WC predicts that the Rh-Ni-Sn compound Rh2NiSn in Fm-3m has a magnetic moment of 0.24 μB per atom. Measurements on Rh2NiSn (Fm-3m) find a saturation moment per atom of 0.15 μB (L2_1 Heusler, 4.2 K, in 66 kOe field).
PET-MAD-S 1.6 (machine-learned potential) gives L12 LaSn3 a longitudinal speed of sound in a polycrystal of 3.156 km/s, a transverse speed of sound in a polycrystal of 1.651 km/s and an elastic Debye temperature of 182.8 K. In the lab, it shows a Debye temperature of 205 K (calorimetric, experimental value quoted from Bucher et al.).
GGA-PBE gives titanium molybdenum aluminum carbide (Ti3Mo3Al2C4) in P-3m1 (P = 12 GPa) (remark: doubtful: the average over energy may be far from the value at the Fermi level itself, and can even change the other way) a density of states within about 0.4 eV of the Fermi level of 0.431 states/eV per atom.
PET-OMat-S (machine-learned potential) gives stannite CuZn2GaS4 (-0.75% uniaxial deformation along [001]) a volume of 19.6 Å³ per atom. As measured, unstrained CuZn2GaS4 (I-42m) has a volume of 19.03 Å³/atom (299 K, diffraction).